First-principles data

tetragonal Sr₃SiO₅ (space group P4/ncc, no. 130)
functional: DFT (r2SCAN)
volume: 14.5 A^3/atom
measured: volume 14.45 Å³/atom (diffraction)

cubic KNaAu₄ (space group F4̄3m, no. 216)
functional: DFT (r2SCAN)
volume: 21.2 A^3/atom

rhombohedral CdZn₄S₅ (space group R3m, no. 160)
functional: DFT (r2SCAN)
volume: 20.6 A^3/atom

orthorhombic Mg₅Ga₆O₁₄ (space group Pmma, no. 51)
functional: DFT (r2SCAN)
volume: 10.1 A^3/atom

BaBiAu2Te2 (space group P-3m1)
functional: optB86b-vdW
volume: 30.7 A^3/atom

hexagonal La₂Zn₃Ga₆ (space group P6̄2m, no. 189)
functional: DFT (r2SCAN)
volume: 19.8 A^3/atom

orthorhombic Ca₂La(O₂)₂F₃ (space group Cmcm, no. 63)
functional: DFT (r2SCAN)
volume: 13.4 A^3/atom

rhombohedral Ni₂Al₃Si (space group R3m, no. 160)
functional: DFT (r2SCAN)
volume: 14.3 A^3/atom

monoclinic K₂SiS₄ (space group C2/c, no. 15)
functional: DFT (r2SCAN)
volume: 27.8 A^3/atom

orthorhombic Ca₄MgS₅ (space group Immm, no. 71)
functional: DFT (r2SCAN)
volume: 22.0 A^3/atom

Li5Au3Ti4O12 (space group C2/m)
functional: hybrid DFT (HSE06)
volume: 10.5 A^3/atom

rhombohedral PbGeTe₂ (space group R3m, no. 160)
functional: r²SCAN+rVV10
volume: 30.5 A^3/atom

tetragonal DyCuAl₃ (space group I4mm, no. 107)
functional: DFT (r2SCAN)
volume: 17.9 A^3/atom

hexagonal Hf₂TeSe (space group P6̄m2, no. 187)
functional: r²SCAN+rVV10
volume: 21.1 A^3/atom

Pd3Si2 (space group P21/m)
functional: DFT (r2SCAN)
volume: 14.5 A^3/atom

NASICON-type CaTi₄(PO₄)₆
functional: DFT (r2SCAN)
volume: 12.8 A^3/atom